According to mBEEF, Hf₄Ru₃Zn (P4/mmm, tetragonal) (lattice fixed to that of Hf₄Fe₃Zn) has a density of states within about 0.2 eV of the Fermi level of 0.222 states/eV per atom.

At the DFT (PBEsol) level, RbReF₆ (Fm3̄m, cubic) shows a largest spin moment on one atom of 1.588 μB.

According to DFT (PBEsol), Cs2TaOI5 (I4mm) has a mean electron mass of 0.73 m_e.

According to WC, Ca₃PdGa₃Ge₂ (P6̄2m, hexagonal) has a calculated band gap of 0.00 eV.

At the HSE06 hybrid DFT level, aluminum orthoarsenate (Cmcm, orthorhombic) (lattice fixed to that of AlNbO₄) shows a calculated smallest direct gap of 3.953 eV.

At the SevenNet-l3i5 (machine-learned potential) level, Pd₈CoCuIn₆ (I4/mmm, tetragonal) shows a lowest optical phonon at the zone centre (negative if imaginary) of 15.42 cm⁻¹.

At the vdW-DF-cx level, CuAl3P2Se2 (P-4m2) shows an elastic constant C33 of 103.1 GPa, an elastic constant C44 of 41.70 GPa, a Poisson's ratio (Hill average) of 0.309, a longitudinal speed of sound in a polycrystal of 5.846 km/s, a transverse speed of sound in a polycrystal of 3.075 km/s and an elastic Debye temperature of 368.0 K.

At the TPSS level, Cd₂Mn₂SSe₃ (P1, triclinic) (under uniaxial strain of +2.4% in the [001] direction) shows a hole mass (harmonic mean over directions) of 0.634 m_e and a largest spin moment on one atom of 4.311 μB.

At the HSE06 hybrid DFT level, Lu₂Co₃NiSi₄ (Ibam, orthorhombic) (25% unlike-species pairs, Ibam ordering) shows a density of states within about 0.4 eV of the Fermi level of 0.293 states/eV per atom.

According to SCAN, ZrBi₂Sb (Cmc2₁, orthorhombic) has a density of states within about 0.2 eV of the Fermi level of 0.441 states/eV per atom.

According to PET-OMat-S (machine-learned potential), Ti₅Te₄ (I4/m, tetragonal) ((100) in-plane biaxial strain of -0.8%) has a volume of 21.6 Å³/atom. Measurements on unstrained Ti5Te4 (I4/m) find a volume of 21.65 Å³/atom (diffraction).

According to BEEF-vdW, CaMnIrGe₂ (I4̄m2, tetragonal) has a net moment of 0.52 μB/atom.